Calculated properties

Q: What does r²SCAN+SOC give for ordered Ta₀.₅Nb₀.₅MoP₂ (space group Pmm2)?
A: The atomic volume is 15.1 A^3/atom.

Q: What does HSE12s give for LuRuSn (space group P4/nmm)?
A: The atomic volume is 21.9 A^3/atom.

Task: estimate the GGA-PBEsol result for ScAg₂Sb (space group P4/mmm).
Answer: atomic volume 19.4 A^3/atom

Q: What does LAK give for LaYAl2 (space group Amm2)?
A: The atomic volume is 28.5 A^3/atom.

Task: estimate the r²SCAN result for ScPt₂Ga₄ (space group R3̄m).
Answer: atomic volume 16.6 A^3/atom

Task: estimate the HSE result for scandium niobate (space group Cmc2₁).
Answer: atomic volume 12.6 A^3/atom

Q: What does HSE give for Ni₈Sn (space group I4/mmm) (-1.5% biaxial strain in the (001) plane) (remark: doubtful: it relaxed to a cell whose proportions differ from the given one's by over 8%)?
A: The atomic volume is 11.8 A^3/atom.

Task: estimate the PET-OMAD-S (machine-learned potential) result for LuMo₅ (space group P4/mmm) (+1% uniaxial strain along [100]).
Answer: atomic volume 16.6 A^3/atom

Task: estimate the CHGNet 0.3.0+D3(BJ) (machine-learned potential) result for Sr₂AsI (space group R3̄m) (+3% uniaxial strain along [1-100]).
Answer: atomic volume 34.0 A^3/atom

Q: What does r²SCAN-L give for Mg₄NiRh (space group Cmmm) (-2% biaxial strain in the (010) plane)?
A: The atomic volume is 16.2 A^3/atom.

Q: What does GGA-PBEsol give for LaLuSe3 (space group Pnma)?
A: The atomic volume is 26.4 A^3/atom.

Task: estimate the rVV10 result for 1T-tantalum disulfide (space group P3̄m1) (-1.2% biaxial strain in the (0001) plane).
Answer: atomic volume 19.6 A^3/atom
When unstrained TaS2 (Fmm2) is measured, the volume is 35.06 Å³/atom (diffraction).

Q: What does r²SCAN+SOC give for Sr2Cu2InSi (space group P4mm)?
A: The atomic volume is 24.0 A^3/atom.

Task: estimate the HSE result for MgCdCuInSe₄ (space group Cm).
Answer: atomic volume 26.3 A^3/atom

Q: What does GGA-PBEsol give for Ag₃AuAl₄ (space group P4/mmm)?
A: The atomic volume is 16.2 A^3/atom.

Task: estimate the MACE-MPA-0 (machine-learned potential) result for SrPtAgGe₂ (space group F222).
Answer: atomic volume 21.0 A^3/atom

Task: estimate the PET-OMAD-S (machine-learned potential) result for Ge6SiC (space group P3m1) (+1.5% biaxial strain in the (0001) plane).
Answer: atomic volume 20.0 A^3/atom

Task: estimate the r²SCAN result for ordered Sn₀.₅Ge₀.₂₅Si₀.₂₅ (space group I2₁2₁2₁).
Answer: atomic volume 27.7 A^3/atom

Q: What does r²SCAN give for L12-ordered NiPt₃?
A: The atomic volume is 14.3 A^3/atom.

Q: What does r²SCAN give for InB3N4 (space group P-43m)?
A: The atomic volume is 8.1 A^3/atom.

Q: What does HISS give for AgAuTe2 (space group C2/m) (remark: doubtful: it relaxed to a cell whose proportions differ from the given one's by over 8%)?
A: The atomic volume is 28.6 A^3/atom.

Task: estimate the PET-OMAD-S (machine-learned potential) result for Sc₃GeS₂ (space group P3̄m1).
Answer: atomic volume 18.1 A^3/atom

Task: estimate the PBEsol+D3(BJ) result for β-magnesium silicide (-2.4% uniaxial strain along [001]).
Answer: atomic volume 20.0 A^3/atom
In experiments on unstrained Mg2Si (Fm-3m), the volume is 21.34 Å³/atom (diffraction).

Q: What does r²SCAN-L give for TiNbAl₆ (space group Cmmm)?
A: The atomic volume is 15.6 A^3/atom.

Q: What does r²SCAN give for B₅PAsSb₃ (space group R3m)?
A: The atomic volume is 15.9 A^3/atom.

Q: What does HSE give for LuMoO₄Br (space group P1̄) (+1.6% uniaxial strain along [001])?
A: The atomic volume is 17.5 A^3/atom.

Q: What does optB86b-vdW give for ordered Zn₂Sn₀.₅Si₀.₅O₄ (space group F4̄3m)?
A: The atomic volume is 10.8 A^3/atom.

Task: estimate the GGA-PBEsol result for Be₂Cd₃S₃Te₂ (space group R3m).
Answer: atomic volume 23.7 A^3/atom

Q: What does LDA give for Sr₂PBr (space group I4₁/amd)?
A: The atomic volume is 28.9 A^3/atom.

Q: What does SCAN+rVV10 give for Ag₄OSe (space group P4mm)?
A: The atomic volume is 20.4 A^3/atom.

Task: estimate the HSE result for ScCu₂Al₃ (space group P6/mmm).
Answer: atomic volume 15.8 A^3/atom

Task: estimate the HSE result for TiZrB2 (space group Amm2).
Answer: atomic volume 12.0 A^3/atom